Calculated properties

| Formula | Symmetry | Case | experimental value | Method | Remark | Result |
|---|---|---|---|---|---|---|
| ordered CsBr₀.₆I₀.₄ | C2/m | point defect Se_I, substitution level 1/6 | - | DD-r2SCANH | doubtful | theoretical width of the largest electronic gap close to E_F 3.914 eV |
| orthorhombic Ba₂In₂O₅ | - | - | optical gap 2.94 eV (at an unstated temperature, by diffuse reflectance spectroscopy, on a polycrystal) | DD-RSH-CAM | - | theoretical width of the largest electronic gap close to E_F 3.393 eV; theoretical occupied-unoccupied gap 3.393 eV |
| ScRhTe | F-43m | Ni substituting for Rh, 1 in 8 | - | DFT-PBEsol | - | theoretical width of the largest electronic gap close to E_F 0.588 eV; theoretical occupied-unoccupied gap 0.000 eV |
| ordered PbS₀.₅Te₀.₅ | R3m | point defect Sn_Pb (7-fold site), substitution level 1/14 | - | DFT-HSE06 | - | theoretical width of the largest electronic gap close to E_F 1.375 eV; theoretical occupied-unoccupied gap 1.375 eV |
| Ca₂LaTaO₆ | R-3 | - | - | DD-PBE0 | - | theoretical width of the largest electronic gap close to E_F 6.097 eV; theoretical occupied-unoccupied gap 6.097 eV |
| K₂LiSb | Cmcm | - | - | DD-r2SCANH | - | theoretical width of the largest electronic gap close to E_F 1.976 eV; theoretical occupied-unoccupied gap 1.976 eV |
| ScBi3O6 | P21/c | - | - | DD-r2SCANH | - | theoretical width of the largest electronic gap close to E_F 3.729 eV; theoretical occupied-unoccupied gap 3.729 eV |
| ordered Cd₀.₅Zn₀.₅S₀.₅Se₀.₅ | P-4m2 | point defect Hg_Zn (next to 4 S), substitution level 1/8 | Cd0.5Zn0.5S0.5Se0.5 (wurtzite, P63mc): band gap 2.45 eV (film, 300 K, optical transmission) | DFT-HSE06 | - | theoretical width of the largest electronic gap close to E_F 1.904 eV; theoretical occupied-unoccupied gap 1.904 eV |
| Pb₅CdSe₃Te₃ | P1 | - | - | vdW-DF2 | - | theoretical width of the largest electronic gap close to E_F 0.643 eV; theoretical occupied-unoccupied gap 0.643 eV |
| ordered In₀.₂₅Al₀.₇₅N | P2₁ | - | - | HISS | - | theoretical width of the largest electronic gap close to E_F 4.650 eV; theoretical occupied-unoccupied gap 4.650 eV |
| ordered Ga₀.₈Al₀.₂P₀.₄As₀.₆ | Imm2 | point defect As_Al×, supercell size: 50 atoms | - | DFT-HSE06 | - | theoretical width of the largest electronic gap close to E_F 1.003 eV; theoretical occupied-unoccupied gap 1.003 eV |
| ordered MoSSe₀.₇₅Te₀.₂₅ | Cm | - | - | HSE06+D3(BJ) | - | theoretical width of the largest electronic gap close to E_F 0.956 eV; theoretical occupied-unoccupied gap 0.956 eV |
| MgZn3S4 | Cm | Al substituting for Zn (site 1 of 3), 1 in 12 | Zn0.75Mg0.25S (alloy, P63mc): band gap 3.95 eV (film, 300 K, optical transmission) | DFT-HSE06 | - | theoretical width of the largest electronic gap close to E_F 3.283 eV; theoretical occupied-unoccupied gap 0.000 eV |
| In₂GaP₂As | Cm | point defect Va_In× (site 3 of 4), supercell size: 36 atoms | - | DFT-r2SCAN | - | theoretical width of the largest electronic gap close to E_F 0.867 eV; theoretical occupied-unoccupied gap 0.000 eV |
| beta-V2O5 | P21/m | K substituting for V (9-fold site), 1 in 8 | undoped V2O5 (Pmmn): band gap 2.3 eV | HSE06+D3(BJ) | doubtful | theoretical width of the largest electronic gap close to E_F 1.361 eV |
| Mg3Zn3Se4Te2 | P3m1 | Sb substituting for Te (site 1 of 2), 1 in 6 | - | DFT-PBEsol | doubtful: the moment doesn't fit the electron count, so bands are partly filled on this k-mesh | theoretical width of the largest electronic gap close to E_F 0.441 eV; theoretical occupied-unoccupied gap 0.000 eV |
| CdPdPt₂O₆ | Cmmm | - | - | HSE03 | - | theoretical width of the largest electronic gap close to E_F 1.784 eV; theoretical occupied-unoccupied gap 1.784 eV |
| SiO₂ | P2₁2₁2₁ | point defect Fe_Si (site 2 of 2), substitution level 1/8 | undoped SiO2 (quartz, P3121): band gap 9.0 eV (approximate) | DFT-HSE06 | doubtful | theoretical width of the largest electronic gap close to E_F 2.251 eV |
| ordered InP₀.₁₂₅As₀.₈₇₅ | Cm | point defect Se_As (site 4 of 7), substitution level 1/21 | - | DFT-HSE06 | - | theoretical width of the largest electronic gap close to E_F 0.263 eV; theoretical occupied-unoccupied gap 0.000 eV |
| Ba2ZrSnO6 | Fm-3m | - | BaZr0.5Sn0.5O3 (alloy, Pm-3m): band gap 4.2 eV (UV-vis diffuse reflectance at room temperature) | r2SCAN+rVV10 | - | theoretical width of the largest electronic gap close to E_F 4.897 eV; theoretical occupied-unoccupied gap 4.897 eV |
| RbGaPH | P3m1 | - | - | DFT-HSE06 | - | theoretical width of the largest electronic gap close to E_F 2.554 eV; theoretical occupied-unoccupied gap 2.554 eV |
| ScTl2InBr6 | R3 | S substituting for Br (site 2 of 2), 1 in 18 | - | HISS | - | theoretical width of the largest electronic gap close to E_F 1.569 eV; theoretical occupied-unoccupied gap 1.282 eV; total magnetic moment per cell 1 μB; largest on-site spin moment 0.265 μB |
| CaTi2O4-type MgAl₂O₄ | - | point defect Zn_Al, substitution level 1/20 | - | TPSSh | - | theoretical width of the largest electronic gap close to E_F 5.186 eV; total magnetic moment per cell 1 μB; largest on-site spin moment 0.441 μB |
| BaHfS3 | Cmmm | Se substituting for S (6-fold site), 1 in 18 | - | DFT-HSE06 | - | theoretical width of the largest electronic gap close to E_F 1.631 eV; theoretical occupied-unoccupied gap 1.631 eV |
| InTaO₄ | Pnc2 | point defect Hg_In, substitution level 1/4 | - | DFT-PBEsol | - | theoretical width of the largest electronic gap close to E_F 2.362 eV; theoretical occupied-unoccupied gap 0.199 eV |
| ordered BaHf₀.₅Zr₀.₅O₃ | Fm-3m | point defect Sr_Ba, substitution level 1/8 | - | DFT-PBEsol | - | theoretical width of the largest electronic gap close to E_F 3.362 eV; theoretical occupied-unoccupied gap 3.362 eV |
| CsRbAgSb | P21/m | neutral Cs vacancy, 32-atom cell | - | DFT-HSE06 | - | theoretical width of the largest electronic gap close to E_F 1.521 eV; theoretical occupied-unoccupied gap 0.043 eV; total magnetic moment per cell 1 μB; largest on-site spin moment 0.119 μB |
| Zn₂VO₄ | Imma | point defect Li_Zn (4-fold site), substitution level 1/8 | - | HISS | doubtful | theoretical width of the largest electronic gap close to E_F 1.496 eV |
| RaIn2P2 | P63/mmc | - | - | DFT-HSE06 | - | theoretical width of the largest electronic gap close to E_F 0.468 eV; theoretical occupied-unoccupied gap 0.468 eV |
| Y₂Sc₂GaN₅ | R3m | point defect Va_Sc× (site 2 of 2), supercell size: 30 atoms | - | r2SCAN+D3(BJ) | doubtful: the moment doesn't fit the electron count, so bands are partly filled on this k-mesh | theoretical width of the largest electronic gap close to E_F 1.177 eV; theoretical occupied-unoccupied gap 0.000 eV |
| Li₄NbFe₃O₁₂ | P2 | point defect Va_Fe× (site 2 of 3), supercell size: 40 atoms | - | HISS | not the ground state; doubtful | theoretical width of the largest electronic gap close to E_F 0.813 eV |
| Mg4HfSnO8 | F-43m | Bi substituting for Sn, 1 in 4 | - | DFT-HSE06 | - | theoretical width of the largest electronic gap close to E_F 1.516 eV; theoretical occupied-unoccupied gap 1.321 eV; total magnetic moment per cell 1 μB; largest on-site spin moment 0.181 μB |